DFT results

| Crystal | Space group | Case | Functional | Volume per atom [Å³ per atom] | experiment |
|---|---|---|---|---|---|
| trigonal Ni$_5$Pt$_3$Si$_4$ | P3m1 | biaxial ε$_∥$ = +1.5%, (10$\bar{1}$0) plane | GGA-PBEsol | 12 | - |
| wurtzite GaN | P63mc | -1.5% biaxial strain in the (11-20) plane | Stillinger-Weber (force field) | 11 | unstrained GaN (P63mc): volume 11.52 Å³/atom (diffraction) |
| Co3Pd5Ni2 | P3m1 | at 7.5 GPa | SevenNet-0 (machine-learned potential) | 13 | - |
| litharge (lead(II) oxide) | - | - | vdW-DF-cx | 20 | volume 19.64 Å³/atom (2 K, diffraction) |